According to GW (G0W0@PBE), RbAu3Se2 in P-3m1, #164 (uniaxial [0001] strain of +0.75%) has a calculated band gap of 2.34 eV.
At the HSE06@PBE level, Li2TaNbO6 in R-3 shows a calculated band gap of 4.73 eV.
At the DFT-PBE level, TaNb2CN2 in P-6m2 (+4.5% biaxial strain in the (0001) plane) shows a calculated band gap of 0.00 eV.
According to PBE0+D3(BJ), InGa2AlP4 in R3m, #160 has a calculated band gap of 2.45 eV.
At the PW91 level, Ge2SSe3 in C2, #5 shows a calculated band gap of 1.50 eV.
At the r²SCAN+rVV10 level, TiHfCN in R3m, #160 shows a calculated band gap of 0.00 eV.
According to PBE+D4, wurtzite gallium phosphide in P6_3mc, #186 ((0001) plane strained biaxially by -0.5%) has a calculated band gap of 1.46 eV. When GaP (wurtzite, P63mc) is measured, the band gap is 2.13 eV (nanostructure, 4 K).
According to PBE0, Ba3GeSe4 in Pm-3m, #221 has a calculated band gap of 2.09 eV.
According to HSE06@PBE, Ru4Ge3Si in R3, #146 ((0001) biaxial strain, ε∥ = -2.25%, ε⊥ = 0) (remark: doubtful: the k-points may have missed a band edge, or a crossing of bands) has a calculated band gap of 0.36 eV.
According to HSEsol, ScYAl2O6 in R32, #155 (under 6 GPa) has a calculated band gap of 5.89 eV.
According to HSE06@PBE, Zr3Ge2SiN8 in Pm has a calculated band gap of 3.25 eV.
According to r²SCAN+rVV10, Ag3In3SnSb in Pm, #6 ((010) plane strained biaxially by +1.2%) has a calculated band gap of 0.00 eV.
At the mBJ level, ZrGeSiO6 in P2 shows a calculated band gap of 6.54 eV.
According to DFT-HSE06, a sheet of W3S4Se2 has a calculated band gap of 2.21 eV.
At the rev-vdW-DF2 level, Pb2ZnI6 in P3m1, #156 shows a calculated band gap of 1.40 eV.
According to GW (G0W0@PBE), NaLi2H3 in P-3m1, #164 (uniaxial [11-20] strain of +2%) has a calculated band gap of 5.72 eV.